Calculated properties

hexagonal lanthanum oxysulphide, neutral O_i center, 30-atom supercell, elemental reference states
functional: LDA
remark: doubtful: it includes the strain energy of another functional's geometry
energy of formation: -1.15 eV

Ta-V-Os compound Ta2VOs [Fm-3m, #225]
functional: PBE
DOS within ~0.4 eV of EF: 0.670 states/eV per atom

TaTi3Si4 (tantalum titanium silicide) [Pmmm, #47], W_Ta center, site fraction 1/4
functional: LDA
remark: doubtful: it includes the strain energy of another functional's geometry
substitution energy E_sub: 0.63 eV

SnGe3 [P-3m1]
functional: r²SCAN
cell parameter a: 4.174 angstrom
unit cell dimension c: 13.70 angstrom

OsPtO4 [Cmmm], (010) surface, 6.4 Å film
functional: PBE
workfunction: 6.60 eV

Zr4CP4 [I4/mmm, #139], (100) surface, slab thickness = 9.2 Å
functional: PET-MAD-S 1.6 (machine-learned potential)
E_surf: 0.85 J/m^2

diamond cubic Si [Fd-3m]
functional: PBEsol
cell parameter a: 5.436 angstrom
measured: a = 5.431 Å (α, cF8, 298 K)

ZrS2 [P21/c], (001) surface, 6.2 Å film
functional: HSE06@PBE
theoretical minimum direct energy gap: 2.201 eV

pyrite-type osmium diselenide, neutral V_Se center, 24 atoms/cell
functional: rev-vdW-DF2
DOS within ~0.4 eV of EF: 0.264 states/eV per atom

magnesium tin nitride (MgSnN2) [R3m, #160]
functional: HSE06
theoretical minimum direct energy gap: 0.854 eV
measured: MgSnN2 (alloy, Fm-3m): band gap 2.3 eV

Co-Pd compound CoPd [P-6m2, #187], (11-20) surface, slab thickness = 6.6 Å
functional: PBEsol
DOS within ~0.2 eV of EF: 1.338 states/eV per atom
spin polarisation of the electronic states near the Fermi level: -73.62 %
largest atomic spin magnetic moment: 1.979 μB

2H-tin(IV) sulfide [P-3m1, #164], two-dimensional (2D) nanosheet, 4L
functional: LDA
electron affinity χ: 5.43 eV
measured: SnS2 (P-3m1): electron affinity 4.16 eV (single crystal, 300 K, slight surface contamination, possible band bending, XPS and IPES)

LaRhGe3 (lanthanum rhodium germanide) [I4mm, #107]
functional: PBE
average volume per atom: 20.2 Å3/atom

NbWCN [Pmm2], neutral C-on-N antisite, 32-atom cell
functional: r²SCAN
mean outward displacement of first-shell atoms from the defect site: -0.004 angstrom
largest host-atom relaxation distance: 0.010 angstrom

Pt2GeSi [Pmma, #51]
functional: r²SCAN
DOS within ~0.2 eV of EF: 0.165 states/eV per atom

Si5C [Imm2], (100) surface, 7.1 Å film
functional: PBE
workfunction: 4.92 eV

Al3AsSb2 [Cm], neutral Sb vacancy, under -1% of biaxial strain in the (001) plane, 30-atom cell
functional: PBE
mean outward displacement of first-shell atoms from the defect site: -0.319 angstrom
largest host-atom relaxation distance: 0.706 angstrom

beta-trisilicon tetranitride [P6_3/m, #176], neutral V_N center (site 2 of 2), 28 atoms/cell
functional: r²SCAN
mean outward displacement of first-shell atoms from the defect site: -0.078 angstrom
largest host-atom relaxation distance: 0.081 angstrom

3R-molybdenum(IV) selenide, neutral V_Mo center, 36 atoms/cell
functional: r2SCAN+rVV10
remark: doubtful: the moment doesn't fit the electron count, so bands are partly filled on this k-mesh
total magnetic moment per cell: 2.815 μB
largest atomic spin magnetic moment: 0.251 μB

NbMoS2Se2 [P-6m2, #187], neutral V_Mo center, 24 atoms/cell
functional: rev-vdW-DF2
DOS within ~0.4 eV of EF: 0.711 states/eV per atom

24R-carborundum [R3m, #160], Al_Si center (site 3 of 8), 12.5% Al doping
functional: PBEsol
cell parameter a: 3.085 angstrom
unit cell dimension c: 61.51 angstrom
mean dopant–neighbour distance over the 4 closest atoms: 1.994 angstrom
atomic volume change ΔΩ/Ω0: 2.009 %

GeSi3C3Sn [Cm, #8]
functional: PBE+D3
remark: doubtful: it includes the strain energy of another functional's geometry
formation energy from the elements: 0.30 eV atom⁻¹

C54 TiSi2 [Fddd], neutral Si-on-Ti antisite, under -3% of biaxial strain in the (010) plane, 36-atom cell
functional: PBE
mean outward displacement of first-shell atoms from the defect site: 0.049 angstrom
largest host-atom relaxation distance: 0.107 angstrom

SrSnSe2 (strontium tin selenide) [R-3m, #166], (11-20) surface, slab thickness = 8.8 Å
functional: PBE
theoretical minimum direct energy gap: 1.570 eV

W5MoN6 [Pmm2], neutral W vacancy (site 3 of 3), 24-atom cell, from the pure elements
functional: MACE-MPA-0 (machine-learned potential)
energy of formation: -0.33 eV

B2 ruthenium monoaluminide
functional: LDA
DOS within ~0.4 eV of EF: 0.754 states/eV per atom

PbCdTe2 (lead cadmium telluride) [R-3m, #166], In_Pb center, site fraction 1/7
functional: r²SCAN
DOS within ~0.4 eV of EF: 0.142 states/eV per atom

CaZn2As2 (calcium zinc arsenide) [P-3m1, #164], (10-11) surface, slab thickness = 6.4 Å
functional: PBE
avg. NN distance rNN: 2.546 angstrom
separation of the film's two opposite outermost atomic planes: 6.264 angstrom
smallest interatomic separation: 2.418 angstrom

cubic titanium dihydride, (110) surface, slab thickness = 7.7 Å
functional: r²SCAN
DOS within ~0.2 eV of EF: 0.447 states/eV per atom

cubic barium tin oxide [Pm-3m, #221]
functional: PBE+D3(BJ)
average volume per atom: 14.7 Å3/atom
measured: volume 13.87 Å³/atom (diffraction)

Ti-Cu compound TiCu [P4/mmm, #123], (110) surface, slab thickness = 3.7 Å
functional: LDA
avg. NN distance rNN: 2.458 angstrom
separation of the film's two opposite outermost atomic planes: 1.889 angstrom
smallest interatomic separation: 2.361 angstrom

CdPb2Br6 (cadmium lead bromide), two-dimensional (2D) nanosheet
functional: HSE06@PBE
electron affinity χ: 3.63 eV